monoclinic Cs3Au2I in C2/m, Immm order by HSE06 → average volume per atom 54.9 Å3/atom
tetragonal Pb2Hg2SeTe3 in P-4m2 by PBEsol (remark: doubtful: two programs disagree under PBEsol) → electron band mass 0.32 m_e
orthorhombic V2Cu3Ni3 in Pmmm by r²SCAN (remark: doubtful) → density of states within about 0.2 eV of the Fermi energy 0.825 states/eV per atom
hexagonal Mn3Sn in P63/mmc, at 2 GPa by SevenNet-l3i5 (machine-learned potential) → modulus of rigidity (Hill average) 57.33 GPa, VRH-averaged elastic modulus E 148.4 GPa, stiffness matrix element C11 206.1 GPa, stiffness matrix element C12 121.3 GPa, stiffness matrix element C13 55.54 GPa, stiffness matrix element C33 210.1 GPa [experiment: Mn3Sn (hexagonal kagome, antiferromagnetic, P63/mmc) at ambient pressure: C13 = 18.1 GPa (single crystal, 300 K, resonant ultrasound spectroscopy), C33 = 165.3 GPa (single crystal, 300 K, resonant ultrasound spectroscopy)]
monoclinic MnGeTe4 in C2/m by PBEsol (remark: doubtful: it includes the strain energy of another functional's geometry) → ΔHf -0.11 eV atom⁻¹
tetragonal NiPd2Fe in P4/mmm by LDA (remark: doubtful) → Fermi velocity averaged over the Fermi surface 2.680 10⁵ m/s
C20H14MnS10 in P-1 by r2SCAN+rVV10 → max. atomic spin moment ms 3.639 μB
orthorhombic In2Ga3As5 in Imm2, +2% biaxial strain in the (001) plane by MACE-MPA-0 (machine-learned potential) → strain energy 3.704 meV atom⁻¹, average of the two in-plane principal stresses (tension taken as positive) 1.132 GPa
tetragonal Ni8Mg in I4/mmm by MACE-MPA-0 (machine-learned potential) → frequency of the lowest Γ-point optical mode (negative values denote imaginary frequencies) 139.1 1/cm
tetragonal copper dialuminide (CuAl2) in I4/mmm by PET-OMat-S (machine-learned potential) → average volume per atom 14.5 Å3/atom [experiment: CuAl2 (I4/mcm): volume = 14.96 Å³/atom (diffraction)]
trigonal In4GaBN6 in P3 by SevenNet-l3i5+D3(BJ) (machine-learned potential) → average volume per atom 13.0 Å3/atom
trigonal In2Au2Sn in P3m1 by r²SCAN → a 4.424 Å, lattice parameter c 7.207 Å, theoretical density 10.09 g/cm³, average distance from each atom to its closest neighbor 2.820 Å
cubic K4HF3 in Pm-3m by PBEsol → frequency of the lowest Γ-point optical mode (negative values denote imaginary frequencies) 86.19 1/cm, mean clamped-ion dielectric constant 2.210, directionally averaged long-wavelength refractive index 1.486, extraordinary minus ordinary refractive index 0.000
hexagonal Mn3Ir in P63/mmc, at 2 GPa by PBEsol → average volume per atom 11.2 Å3/atom
trigonal TlCdCrI6 in P312 by SevenNet-0 (machine-learned potential) (remark: without LO-TO splitting) → highest-frequency Γ mode without LO–TO splitting 163 1/cm
Fr4ZnP2 in R-3m by r²SCAN → bulk modulus B0 14 GPa